First-principles data

[DFT (r2SCAN)] Mg5IrPd4 (P4/mmm): lattice constant a = 3.173 Å, lattice constant c = 15.36 Å
[DFT (r2SCAN)] Fe4CoPd2Ni (P4/mmm): lattice constant a = 5.290 Å, lattice constant c = 3.596 Å
[DFT (r2SCAN)] SrFe2OSe2 (Pmmn) (remark: not the ground state): lattice constant a = 3.916 Å, lattice constant b = 9.533 Å, lattice constant c = 6.669 Å [experiment: a = 3.991 Å (10 K, neutron powder diffraction, on the paper's own axes)]
[DFT (r2SCAN)] Cu2GeSTe2 (Cm): lattice constant a = 6.966 Å, lattice constant b = 12.25 Å, lattice constant c = 4.167 Å, density = 5.675 g/cm³, mean distance to the nearest neighbour = 2.386 Å, mean distance from Te to its 4 nearest neighbours = 2.571 Å